Computed values

When 4H-gold is calculated with EAM (force field), the volume is 17.0 Å³/atom. In experiments on Au (Fm-3m), the volume is 16.96 Å³/atom (diffraction).
We ran PET-OMat-S (machine-learned potential) on TaMo₂N₃ (P-6m2) ([0001] axis strained uniaxially by -2%) and found that its volume is 10.3 Å³/atom.
We ran GGA-PBEsol on cesium hexafluorotitanate (P-3m1) ([1-100] axis strained uniaxially by -1.2%) and found that its volume is 18.1 Å³/atom. Experimentally, unstrained Cs2TiF6 (P-3m1) has a volume of 18.59 Å³/atom (295 K, diffraction).
We ran MACE-MPA-0 (machine-learned potential) on CdHgSeTe (I-4m2) and found that its volume is 33.8 Å³/atom.
We ran WC on fcc silver and found that its volume is 16.9 Å³/atom. Experiment gives it a volume of 16.87 Å³/atom (diffraction).
We ran GGA-PBEsol on ZrAl3-type Pd₃Tl (I4/mmm) and found that its volume is 16.1 Å³/atom.
When palladium oxide (P6₃mc) is calculated with r2SCAN meta-GGA, the volume is 12.3 Å³/atom. As measured, PdO (P42/mmc) has a volume of 12.23 Å³/atom (diffraction).
When BST50 (Fm-3m) ([110] axis strained uniaxially by +1%) is calculated with PET-OMAD-S (machine-learned potential), the volume is 12.2 Å³/atom.
We ran PET-OMAD-S (machine-learned potential) on fluorite-type LaH2 (Fm-3m) (+1.5% uniaxial strain along [001]) and found that its volume is 14.6 Å³/atom. When unstrained LaH2 (Fm-3m) is measured, the volume is 15.00 Å³/atom (diffraction).
We ran MACE-MPA-0 (machine-learned potential) on paraelectric lithium niobate and found that its volume is 11.2 Å³/atom. In experiments on it, the volume is 10.29 Å³/atom (diffraction).
We ran PET-MAD-S 1.6 (machine-learned potential) on GeTaCSn (P3m1) (under 3 GPa pressure) and found that its volume is 18.3 Å³/atom.
We ran GGA-PBEsol on sodium lanthanum sulfide (R-3m) (under 4.5 GPa pressure) and found that its volume is 22.6 Å³/atom.
We ran GGA-PBE on Ti₄V₃Mn₅ (Amm2) and found that its volume is 13.4 Å³/atom.
We ran r2SCAN+D3(BJ) on MoReS₄ (Cm) and found that its volume is 17.7 Å³/atom.
We ran GGA-PBE on δ′-niobium nitride and found that its volume is 10.7 Å³/atom. Measurements on NbN (P63/mmc) find a volume of 10.55 Å³/atom (diffraction).
We ran GFN1-xTB (tight binding) on ZrCo₆Si₆ (P6/mmm) and found that its volume is 12.6 Å³/atom.